Formula; Symmetry; System; measured; Theory; Volume [Å³ per atom]
tin germanide (Sn5Ge); F222, No. 22; -3% isotropic strain within the (001) plane; -; GFN1-xTB (tight binding); 20.7
CaMgSi2O6 diopside; -; -1% isotropic strain within the (001) plane; unstrained CaMgSi2O6 (C2/c): volume 10.96 Å³/atom (297 K, diffraction); r²SCAN; 10.8
HfZrTi2O8; C2/m; -0.5% biaxial strain in the (100) plane; -; r²SCAN; 11.5
hafnium zirconium niobium oxide (HfZrNb2O8); P-4m2, No. 115; +1% isotropic strain within the (001) plane; -; PET-MAD-S 1.6 (machine-learned potential); 11.0
Nb2AsP; Imm2; -0.75% uniaxial strain along [001]; -; GGA-PBEsol; 16.3
wurtzite MgO; P63mc, No. 186; -; MgO (Fm-3m): volume 9.35 Å³/atom (300 K, diffraction); GGA-PBEsol; 11.9
ZrSi2O6; C2, No. 5; -; -; SevenNet-0 (machine-learned potential); 17.0
ZrGeSi2N4O2; P1; -; -; MACE-MPA-0 (machine-learned potential); 14.3